crystal & symmetry & theory & remark & magnetic moment per atom [μB/atom] & experiment \\
\hline
S1 Sb4 Sc5 & C2/m, No. 12 & DFT-r2SCAN & - & 0.0 & - \\
Pd1 Pt4 Sb2 & I4/mcm, No. 140 & r2SCAN+rVV10 & - & 0.0 & - \\
Sr4TiN4 & P-1 & r2SCAN+rVV10 & - & 0.0 & - \\
Li3 Pb1 & Fm$\bar{3}$m, No. 225 & DFT-r2SCAN & - & 0.0 & - \\
Zr3N & P6322 & DFT-r2SCAN & - & 0.0 & - \\
Li2 O11 Ta4 & R$\bar{3}$c, No. 167 & r2SCAN+rVV10 & - & 0.0 & - \\
Mg1 Mn1 Te2 & P$\bar{4}$m2, No. 115 & r2SCANh & - & 0.0 & - \\
MnFe2Cl8 & C2/m & r2SCAN+U+rVV10 & the magnetic order is undecided & 0.0 & - \\
Be1 Te4 Zn3 & I$\bar{4}$2m, No. 121 & r2SCAN+rVV10 & - & 0.0 & - \\
Mo2 Ti3 & I4/mmm, No. 139 & r2SCAN+rVV10 & the magnetic order is undecided & 0.1 & - \\
Ga3 Sn1 Sr2 & P6/mmm, No. 191 & DFT-r2SCAN & - & 0.0 & - \\
inverse Heusler Fe$_{2}$CoGe & - & DFT-r2SCAN & - & 1.5 & saturation moment per atom = 1.35 μB (polycrystal, 5 K, SQUID magnetometry at 5 T) \\
Ni4 Pt7 & P$\bar{1}$, No. 2 & DFT-r2SCAN & - & 0.6 & - \\
Se1 Te1 W1 & P$\bar{3}$m1, No. 164 & r2SCAN+rVV10 & - & 0.0 & - \\
Cu2 Ge1 S3 & Imm2, No. 44 & DFT-r2SCAN & - & 0.0 & - \\
Ce1 O14 Zr6 & Pmm2, No. 25 & r2SCANh & - & 0.0 & - \\
Ca1 O13 Si3 Y4 & P6$_{3}$, No. 173 & DFT-r2SCAN & - & 0.0 & - \\
Ge1 In1 Se1 & R$\bar{3}$m, No. 166 & optB86b-vdW & - & 0.0 & - \\
LiSc2Mg8 & I4/mmm & DFT-r2SCAN & the magnetic order is undecided & 0.1 & - \\
Bi1 Er1 O3 & R3c, No. 161 & r2SCANh & 4f moments left out & 0.0 & - \\
N6 W1 Zr3 & Iba2, No. 45 & r2SCAN+rVV10 & - & 0.0 & - \\
Sc3Hf2N4 & P-3m1 & rev-vdW-DF2 & - & 0.0 & - \\
Au1 Ge1 Te1 & Pmn2$_{1}$, No. 31 & r2SCAN+rVV10 & - & 0.0 & - \\
hexagonal TaB$_{2}$ & - & revTPSS & - & 0.0 & - \\